Computed values

FeCo2Zn [Fm-3m] / r2SCAN+SOC / density of states within about 0.2 eV of the Fermi energy 0.844 states/eV per atom / maximum site-projected spin moment 2.841 Bohr magnetons / largest magnitude of the atomic orbital moment μ_L 0.070 Bohr magnetons
palladium monoselenide (PdSe) [R-3m, rhombohedral] / PET-OMat-S (machine-learned potential) (remark: doubtful: it includes the strain energy of another functional's geometry) / formation energy from the elements -0.21 eV/atom
vanadium(IV) telluride (VTe2) [P63mc, hexagonal], pressurized to 1 GPa / rev-vdW-DF2+SOC / density of states within about 0.2 eV of the Fermi energy 0.686 states/eV per atom / largest magnitude of the atomic orbital moment μ_L 0.013 Bohr magnetons
LaGa2 [P6/mmm, hexagonal], -1.2% isotropic strain within the (11-20) plane / PBEsol / volume 22.8 Å³ per atom; vs observed: unstrained LaGa2 (P6/mmm): volume = 23.71 Å³/atom (diffraction)
GaNbF8 [Cmmm, orthorhombic] / DD-RSH-CAM / onset of the high-absorption region (α ≥ 10/μm) 9.961 eV / reflectivity at 589 nm 3.550 % / 589 nm refractive index 1.464 / extinction coefficient at 589 nm 0.000 / 193 nm refractive index 1.534 / extinction coefficient at 193 nm 0.000
Hf2ZrVN4 [Pmmm, orthorhombic] / r2SCAN / calculated density 10.22 g cm⁻³ / average nearest-neighbor distance 2.219 angstrom / length of lattice vector a 3.194 angstrom / cell parameter along the b axis 4.486 angstrom / cell parameter along the c axis 6.293 angstrom / average nearest-neighbor distance at the 6-coordinate V site 2.221 angstrom
RbMgCuTe2 [I-4m2, tetragonal] / PET-MAD-S 1.6 (machine-learned potential) (remark: without LO-TO splitting) / maximum zone-center phonon frequency (no LO-TO splitting) 285 cm-1
As3N5 [C2/c, monoclinic], pressurized to 10 GPa / r2SCAN (remark: doubtful: the cell's symmetry or starting geometry may have kept it from a lower structure) / length of lattice vector a 9.290 angstrom / cell parameter along the b axis 5.333 angstrom / cell parameter along the c axis 9.129 angstrom / calculated density 4.923 g cm⁻³ / average nearest-neighbor distance 1.736 angstrom / smallest first-neighbour distance of arsenic 1.649 angstrom
Ru2CoNiAl4 [P4mm, tetragonal], same cell size and shape as Ru2PtNiAl4 / r2SCAN / average nearest-neighbor distance 2.554 angstrom / average nearest-neighbor distance at the 14-coordinate Co site 2.725 angstrom
TaNiGa2 [P4/mmm, tetragonal] / PBEsol / lowest ω_opt(Γ) (< 0 if imaginary) 96.35 cm-1
Ba6Bi3N2 [I4/mmm, tetragonal], [110] axis strained uniaxially by -2% / PET-MAD-S 1.6 (machine-learned potential) / energy relative to the unstrained structure 2.445 meV per atom / uniaxial stress (tension positive) -1.051 GPa
RbLiH2Br2Cl2 [P1, triclinic] / vdW-DF-C09 (remark: doubtful: it includes the strain energy of another functional's geometry) / configurational energy relative to the ordered C2 structure containing 67% unlike pairs 5.170 meV per atom
VCu5 [Cmmm] / PBEsol / volume 11.9 Å³ per atom
SrMgPd2Si2 [P-3m1, trigonal] / OFR2 / calculated bandgap energy 0.00 eV
SrAuO2 [C2/m, monoclinic] / LC-ωPBE / calculated bandgap energy 7.93 eV
ZnAl2SnN4 [Pm, monoclinic] / HSEsol / calculated bandgap energy 2.05 eV
BaVSe3 [Pm-3m, cubic] / r2SCAN / magnetic moment per atom 0.24 μB per atom
TiRuO3 [R3c, rhombohedral] / r2SCAN / m_e* 1.44 m₀
HfWSiGe [P21/m, monoclinic] / revTPSS / calculated bandgap energy 0.00 eV
W3Ta2MoAl2 [Pm, monoclinic] / HSE06 / formation energy from the elements -0.18 eV/atom
Ti3TaTl2C2 [P3m1, trigonal], pressurized to 4.5 GPa / r2SCAN+SOC / density of states within about 0.2 eV of the Fermi energy 0.323 states/eV per atom
ordered Hf0.5Zr0.5Se5 [Amm2, orthorhombic] / optPBE-vdW / volume 27.5 Å³ per atom
diphosphorus pentaselenide (P2Se5) [C2/m, monoclinic] / r2SCAN+D3(BJ) (remark: doubtful: it includes the strain energy of another functional's geometry) / formation energy from the elements 0.02 eV/atom
cadmium iron oxide (CdFe2O4) [Imma, orthorhombic] / HSE06 / volume 11.6 Å³ per atom
Ti2CSn [Ama2, orthorhombic] / mTASK / density of states within about 0.2 eV of the Fermi energy 0.680 states/eV per atom
Bi2Sb2Se3 [R-3m, rhombohedral] / PET-OMAD-S+D3(BJ) (machine-learned potential) / volume 27.0 Å³ per atom
LiICl2 [P63/mmc], at 1 GPa / PET-OMAD-S (machine-learned potential) / volume 24.4 Å³ per atom
TiHfIn [P4/nmm, tetragonal] / PBEsol / calculated bandgap energy 0.00 eV
Sc4WMn5 [P4/mmm, tetragonal], (110)-layered antiferromagnetic order / PBEsol (remark: doubtful) / density of states within about 0.4 eV of the Fermi energy 1.405 states/eV per atom
Ba2Mg4PbSn3 [P-4m2] / MGGAC / density of states within about 0.2 eV of the Fermi energy 0.145 states/eV per atom
CuSiP2 [I-42d, tetragonal] / PBEsol / volume 17.5 Å³ per atom
ordered Nb0.8Ta0.2C [I4/m, tetragonal], same cell size and shape as Hf4TaC5 / MS0 / density of states within about 0.2 eV of the Fermi energy 0.378 states/eV per atom